formula  space group  functional  remark  result  measured
Ag4 Ir3 Ni1 O32 S8  P-1, triclinic  r²SCANh  the magnetic order is undecided  largest atomic magnetic moment 1.74 Bohr magnetons; net magnetization 0.02 T  -
Ca2 O3 V1  P-3m1, trigonal  r²SCAN+U+rVV10  -  largest atomic magnetic moment 2.21 Bohr magnetons; net magnetization 0.00 T; energy gain of the FM state over the most stable alternative spin configuration -107 meV per magnetic atom  -
Li4Fe3Cr3Nb2O16  Cm  r²SCAN+U  the magnetic order is undecided  largest atomic magnetic moment 3.92 Bohr magnetons; net magnetization 0.32 T; energy gain of the FM state over the most stable alternative spin configuration -43 meV per magnetic atom  -
GdCuW2O8  P-1  r²SCAN+U  the magnetic order is undecided  largest atomic magnetic moment 6.86 Bohr magnetons; net magnetization 0.54 T; energy gain of the FM state over the most stable alternative spin configuration 0.0 meV per magnetic atom  -
Cr1 Pb7 Sn8 Te16  P1, triclinic  HSEsol  -  largest atomic magnetic moment 3.96 Bohr magnetons; net magnetization 0.05 T  -
Ge1 Sm1 Ti1  P4/nmm, tetragonal  r²SCAN  4f moments left out  largest atomic magnetic moment 0.74 Bohr magnetons; net magnetization 0.26 T; absolute value of the spin polarization at EF 9 %; energy gain of the FM state over the most stable alternative spin configuration 7 meV per magnetic atom  -
Gd1 Hg1 Rb1 Se3  Cmcm, orthorhombic  r²SCAN  -  largest atomic magnetic moment 6.99 Bohr magnetons; net magnetization 0.00 T; energy gain of the FM state over the most stable alternative spin configuration -2 meV per magnetic atom  -
Tc1 Ti3 Zn2  P4/mmm, tetragonal  r²SCAN  the magnetic order is undecided  largest atomic magnetic moment 0.59 Bohr magnetons; net magnetization 0.07 T; absolute value of the spin polarization at EF 33 %; energy gain of the FM state over the most stable alternative spin configuration -1 meV per magnetic atom  -
In2V2O7  Pnma  r²SCAN+U  -  largest atomic magnetic moment 0.81 Bohr magnetons; net magnetization 0.19 T; energy gain of the FM state over the most stable alternative spin configuration 3.3 meV per magnetic atom  -
Ac4Ir6O19  I23  r²SCAN  -  largest atomic magnetic moment 0.60 Bohr magnetons; net magnetization 0.00 T; energy gain of the FM state over the most stable alternative spin configuration -5 meV per magnetic atom  -
Cd16 Mg7 Se32 V1 Zn8  P1, triclinic  r²SCAN+rVV10  the magnetic order is undecided  largest atomic magnetic moment 2.39 Bohr magnetons; net magnetization 0.02 T; energy gain of the FM state over the most stable alternative spin configuration 0.0 meV per magnetic atom  -
2H-BaMnO3  P63/mmc  HSE  -  largest atomic magnetic moment 2.54 Bohr magnetons; net magnetization 0.00 T; energy gain of the FM state over the most stable alternative spin configuration -117 meV per magnetic atom  ordered moment 1.31 μB (for Mn, 1.7 K, neutron powder diffraction)
Al1 Mn1 Pd2  I4/mmm, tetragonal  GGA-PBEsol  the magnetic order is undecided  largest atomic magnetic moment 3.72 Bohr magnetons; net magnetization 0.00 T; absolute value of the spin polarization at EF 0.00 %; energy gain of the FM state over the most stable alternative spin configuration -3 meV per magnetic atom  Al1 Mn1 Pd2 (cubic, Pm-3m): ordered moment 4.4 μB (for Mn, 4.2 K)
Ir1 Ni2  Immm, orthorhombic  r²SCAN  -  largest atomic magnetic moment 0.86 Bohr magnetons; net magnetization 0.79 T; absolute value of the spin polarization at EF 24 %; energy gain of the FM state over the most stable alternative spin configuration 55 meV per magnetic atom  -
Fe4 In1 Mn1  P-1, triclinic  r²SCAN  -  largest atomic magnetic moment 3.60 Bohr magnetons; net magnetization 2.04 T; absolute value of the spin polarization at EF 32 %; energy gain of the FM state over the most stable alternative spin configuration 75 meV per magnetic atom  -
CsEuAsSe3  P21/c  r²SCAN+rVV10  the magnetic order is undecided  largest atomic magnetic moment 6.82 Bohr magnetons; net magnetization 0.44 T; energy gain of the FM state over the most stable alternative spin configuration 0.0 meV per magnetic atom  -
Nd63W  Fm-3m  r²SCAN  4f moments left out; the magnetic order is undecided  largest atomic magnetic moment 0.36 Bohr magnetons; net magnetization 0.00 T; absolute value of the spin polarization at EF 0.00 %  -
Ca8 Co7 La8 Nb8 O48 Rh1  P1, triclinic  r²SCAN+U  -  largest atomic magnetic moment 2.62 Bohr magnetons; net magnetization 0.02 T; energy gain of the FM state over the most stable alternative spin configuration -6 meV per magnetic atom  -
La5 Pb4  Pnma, orthorhombic  r²SCAN+rVV10  the magnetic order is undecided  largest atomic magnetic moment 0.12 Bohr magnetons; net magnetization 0.03 T; absolute value of the spin polarization at EF 36 %  -
Cu1 Mn1 O4 V1  Cmcm, orthorhombic  r²SCAN+U+rVV10  -  largest atomic magnetic moment 4.19 Bohr magnetons; net magnetization 0.00 T; energy gain of the FM state over the most stable alternative spin configuration -8 meV per magnetic atom  -
B1 Fe1 Si1  Cmcm, orthorhombic  r²SCAN  -  largest atomic magnetic moment 2.49 Bohr magnetons; net magnetization 0.96 T; absolute value of the spin polarization at EF 28 %; energy gain of the FM state over the most stable alternative spin configuration 86 meV per magnetic atom  -
F12 H12 Hf1 Ir1 O4  P-1, triclinic  r²SCAN+rVV10  the magnetic order is undecided  largest atomic magnetic moment 0.51 Bohr magnetons; net magnetization 0.04 T; energy gain of the FM state over the most stable alternative spin configuration 0.0 meV per magnetic atom  -
F5 Li1 U1  I4_1/a, tetragonal  r²SCAN+rVV10  the magnetic order is undecided  largest atomic magnetic moment 1.69 Bohr magnetons; net magnetization 0.26 T; energy gain of the FM state over the most stable alternative spin configuration 0.0 meV per magnetic atom  -
Cu1 Te1 Y4  Pnma, orthorhombic  r²SCAN+rVV10  the magnetic order is undecided  largest atomic magnetic moment 0.20 Bohr magnetons; net magnetization 0.11 T; absolute value of the spin polarization at EF 22 %; energy gain of the FM state over the most stable alternative spin configuration 1 meV per magnetic atom  -
Sb2 Sc7 Te2  Imm2, orthorhombic  r²SCAN+rVV10  the magnetic order is undecided  largest atomic magnetic moment 0.44 Bohr magnetons; net magnetization 0.04 T; absolute value of the spin polarization at EF 29 %; energy gain of the FM state over the most stable alternative spin configuration -14 meV per magnetic atom  -
Fe1 O6 Sb1 V1  P4_2nm, tetragonal  r²SCAN+U  the magnetic order is undecided  largest atomic magnetic moment 4.01 Bohr magnetons; net magnetization 0.00 T; energy gain of the FM state over the most stable alternative spin configuration -27 meV per magnetic atom  -
As24 Ga31 Ru1 Sb8  Cm, monoclinic  r²SCAN+rVV10  -  largest atomic magnetic moment 0.35 Bohr magnetons; net magnetization 0.00 T; energy gain of the FM state over the most stable alternative spin configuration -16 meV per magnetic atom  -
Fe5 Ni1  Cmmm, orthorhombic  r²SCAN  -  largest atomic magnetic moment 2.94 Bohr magnetons; net magnetization 2.45 T; absolute value of the spin polarization at EF 33 %; energy gain of the FM state over the most stable alternative spin configuration 180 meV per magnetic atom  -
NiAs-type MnSb  P63/mmc  r²SCAN+rVV10  -  largest atomic magnetic moment 3.83 Bohr magnetons; net magnetization 1.01 T; absolute value of the spin polarization at EF 1 %; energy gain of the FM state over the most stable alternative spin configuration 81.1 meV per magnetic atom  ordered moment 3.3 μB (NiAs type, powder, for Mn, 293 K, magnetic form factor extrapolated to zero scattering vector, neutron diffraction), saturation magnetisation 0.892 T (298 K)
Cr1 Ga1 O3  C2/c, monoclinic  r²SCAN  -  largest atomic magnetic moment 2.42 Bohr magnetons; net magnetization 0.00 T; energy gain of the FM state over the most stable alternative spin configuration -11 meV per magnetic atom  -
Al6 Cr1 Hf1  P4/mmm, tetragonal  r²SCAN  -  largest atomic magnetic moment 2.78 Bohr magnetons; net magnetization 0.00 T; absolute value of the spin polarization at EF 0.00 %; energy gain of the FM state over the most stable alternative spin configuration -5 meV per magnetic atom  -
gadolinium nickelate  Pnma, orthorhombic  r²SCAN  the magnetic order is undecided  largest atomic magnetic moment 6.86 Bohr magnetons; net magnetization 1.74 T; energy gain of the FM state over the most stable alternative spin configuration 0.0 meV per magnetic atom  saturation moment per atom 1.5 μB (powder, in a saturating field, 2 K, magnetization to 14 T)